Task: estimate the SevenNet-0 (machine-learned potential) result for ZrTi3Co4Si4 (I4mm) (remark: doubtful: it relaxed to a cell whose proportions differ from the given one's by over 8%).
Answer: E_f -0.81 eV/atom

Task: estimate the MACE-MPA-0 (machine-learned potential) result for WNi8 (I4/mmm, tetragonal).
Answer: E_f -0.06 eV/atom

Task: estimate the DFT (r2SCAN) result for Ca2YS3 (P-3m1).
Answer: E_f -2.41 eV/atom

Task: estimate the hybrid DFT (HSE06) result for ZrAgZn2 (F-43m, cubic).
Answer: E_f -0.14 eV/atom

Q: What does r2SCAN+rVV10 give for marcasite-type RuN2?
A: The E_f is 0.14 eV/atom.

Q: What does MACE-MPA-0 (machine-learned potential) give for RuNiAl2 (Cmmm)?
A: The E_f is -0.71 eV/atom.

Q: What does DFT (r2SCAN) give for Ba3SrCa2F6 (C2/m)?
A: The E_f is -3.11 eV/atom.

Task: estimate the hybrid DFT (HSE06) result for AlN (P42/mnm, tetragonal).
Answer: E_f -1.48 eV/atom
In experiments on AlN (P63mc), the formation enthalpy is -76.5 kcal/mol (298 K).

Task: estimate the hybrid DFT (HSE06) result for Ge7C (Pmm2, orthorhombic).
Answer: E_f 0.29 eV/atom

Task: estimate the hybrid DFT (HSE06) result for MgRhZn (Pm).
Answer: E_f -0.51 eV/atom

Task: estimate the DFT-PBEsol result for RbTlO2 (R3m, rhombohedral).
Answer: E_f -1.05 eV/atom

Q: What does DFT-PBEsol give for Ga4AlP4Sb (Imm2, orthorhombic)?
A: The E_f is -0.33 eV/atom.

Task: estimate the DFT-PBEsol result for ScZr2Zn (I-4m2).
Answer: E_f -0.10 eV/atom

Q: What does r2SCAN-L give for AlInSi2O7 (C2, monoclinic)?
A: The E_f is -2.68 eV/atom.

Task: estimate the hybrid DFT (HSE06) result for Na2YAgI5Br (P1, triclinic).
Answer: E_f -1.42 eV/atom

Q: What does DFT-PBEsol give for GaMg2Ge (R3m, rhombohedral)?
A: The E_f is 0.02 eV/atom.

Q: What does MACE-MPA-0 (machine-learned potential) give for Ti2Mn2AlGa3 (I4mm)?
A: The E_f is -0.33 eV/atom.

Q: What does DFT-PBEsol give for Be4ZnS5 (R3m, rhombohedral)?
A: The E_f is -1.02 eV/atom.

Q: What does optB86b-vdW give for AgAu4Sn (F-43m, cubic)?
A: The E_f is 0.03 eV/atom.

Task: estimate the MACE-MPA-0 (machine-learned potential) result for NaCaIrH6 (F-43m, cubic).
Answer: E_f -0.62 eV/atom

Task: estimate the DFT-PBEsol result for CuAl2O4 spinel.
Answer: E_f -2.31 eV/atom
Experimentally, CuAl2O4 (Fd-3m) has a formation enthalpy of -1824 kJ/mol (powder, DSC of the reaction with CO).

Q: What does MACE-MPA-0 (machine-learned potential) give for Ca3SiO5 (P-43m, cubic)?
A: The E_f is -3.11 eV/atom.
Experiment gives Ca3SiO5 (phase not stated) a formation enthalpy of -2931 kJ/mol, or -3.375 eV/atom (298 K).

Task: estimate the DFT (r2SCAN) result for Zn3In2Te2 (R-3m).
Answer: E_f 0.05 eV/atom

Q: What does PBEsol+D3 give for kawazulite (Te2Bi2Se)?
A: The E_f is -0.31 eV/atom.
Measurements on it find a formation enthalpy of -112 kJ/mol.

Task: estimate the PET-OMAD-S (machine-learned potential) result for PdPt3As8 (R-3).
Answer: E_f -0.48 eV/atom

Task: estimate the DFT-PBEsol result for SnPb3O4 (I4mm) (remark: doubtful: it relaxed to a cell whose proportions differ from the given one's by over 8%).
Answer: E_f -1.19 eV/atom

Task: estimate the OFR2 result for TiRhCu2 (I4/mmm).
Answer: E_f -0.39 eV/atom

Task: estimate the DFT-PBEsol result for Hf4RhZn (P4/mmm, tetragonal).
Answer: E_f -0.40 eV/atom

Task: estimate the DFT-PBEsol result for LaZn2HgSi (I4mm, tetragonal).
Answer: E_f -0.45 eV/atom

Task: estimate the DFT (r2SCAN) result for InGa2Al2As5 (Imm2, orthorhombic).
Answer: E_f -0.51 eV/atom

Q: What does rMS-RPBEl give for Ba4SSe3 (Pmmm, orthorhombic)?
A: The E_f is -2.12 eV/atom.

Q: What does DFT-PBEsol give for Lu2HfO5 (C2/c, monoclinic)?
A: The E_f is -3.55 eV/atom.